Simulation summary

compound & space group & system & observed & method & remark & formation energy [eV per atom] \\
\hline
CsRbGe$_2$I$_6$ & No. 6 & - & - & DFT (r2SCAN) & doubtful: it includes the strain energy of another functional's geometry & -1.0 \\
vanadium monoboride & No. 225 & - & VB (Cmcm): formation enthalpy = -138.49 kJ/mol (298 K) & DFT-PBE & - & -0.4 \\
Nb$_4$CrN$_5$ & No. 12 & - & - & DFT-PBE & - & -0.8 \\
hexagonal ReB2 & P63/mmc & - & - & DFT-PBEsol & doubtful: it includes the strain energy of another functional's geometry & -0.5 \\
HfSn$_5$O$_6$ & No. 174 & - & - & DFT-PBE & doubtful: it includes the strain energy of another functional's geometry & -1.3 \\
copper antimony disulfide & No. 160 & - & CuSbS2 (Pnma): formation enthalpy = -119 kJ/mol (298 K, EMF) & DFT-PBE & - & 0.0 \\
YPb2NbO6 & P4/mmm & - & - & DFT-PBE & doubtful: it includes the strain energy of another functional's geometry & -2.1 \\
Ag$_3$CuSn$_4$ & No. 164 & - & - & DFT-PBEsol & - & 0.0 \\
HfTa5C6 & P-3m1 & - & - & PET-OMat-S (machine-learned potential) & - & -0.7 \\
HfZrCN & No. 160 & - & - & DFT (r2SCAN) & doubtful: it includes the strain energy of another functional's geometry & -1.6 \\
RhCoAl$_2$ & No. 123 & - & - & WC & doubtful: it includes the strain energy of another functional's geometry & -0.8 \\
Ga$_4$NPAs$_2$ & No. 40 & - & - & PBE+D3(BJ) & doubtful: it includes the strain energy of another functional's geometry & -0.3 \\
GeSSe & No. 11 & - & - & PBE+D3(BJ) & - & -0.3 \\
TiNi$_2$Al & No. 225 & - & - & DFT (r2SCAN) & - & -0.6 \\
TiTaRu$_2$ & No. 123 & - & - & DFT-PBE & - & -0.5 \\
ScZrIr$_4$ & No. 216 & - & - & DFT (r2SCAN) & doubtful: it includes the strain energy of another functional's geometry & -0.8 \\
Sn$_2$PbSi$_5$ & No. 35 & - & - & DFT-PBE & - & 0.2 \\
potassium niobium oxide & No. 148 & - & KNbO3 (orthorhombic perovskite, Amm2): formation enthalpy = -1336 kJ/mol (powder, 298 K, oxide melt solution calorimetry with thermochemical cycle) & SevenNet-l3i5 (machine-learned potential) & - & -2.4 \\
Ta$_2$Mo$_2$Se$_7$Te & No. 156 & - & - & PBE+D3(BJ) & - & -0.7 \\
GaAlNSb & No. 156 & - & - & DFT-PBEsol & - & -0.1 \\
AlGaPAs & No. 42 & - & - & PET-OMat-S (machine-learned potential) & - & -0.5 \\
Fe$_4$InAlB$_4$ & No. 65 & - & - & LAK & not the ground state; doubtful: it includes the strain energy of another functional's geometry & 0.1 \\
lithium bismuthide & No. 194 & - & Li3Bi (Fm-3m): formation enthalpy = -230 kJ/mol & SCAN & - & -0.6 \\
Hf3ZrN4 & Imm2 & - & - & DFT (r2SCAN) & - & -2.0 \\
Ge$_2$BiAsTe$_5$ & No. 156 & P3m1-type order, 30% pairs of dissimilar atoms & - & LAK & doubtful: it includes the strain energy of another functional's geometry & 0.1 \\
CsK$_2$ & No. 194 & - & - & MACE-MPA-0 (machine-learned potential) & - & 0.0 \\
TiRuP & No. 189 & - & - & MACE-MPA-0 (machine-learned potential) & - & -1.0 \\
Sc$_2$InGaO$_6$ & No. 187 & - & - & DFT-PBE & doubtful: it includes the strain energy of another functional's geometry & -2.5 \\
NbMoSe2S2 & P3m1 & P3m1 order with 20% unlike pairs & - & r2SCAN+D3(BJ)-ATM+SOC & doubtful: it includes the strain energy of another functional's geometry & -1.0 \\
InAl$_6$Sb$_7$ & No. 160 & - & - & RPBE & - & -0.2 \\
Ti$_2$V$_2$Si$_3$Ge & No. 47 & - & - & DFT-PBEsol & - & -0.4 \\
Pb$_2$BiTaO$_6$ & No. 123 & - & - & LAK & doubtful: it includes the strain energy of another functional's geometry & -1.7 \\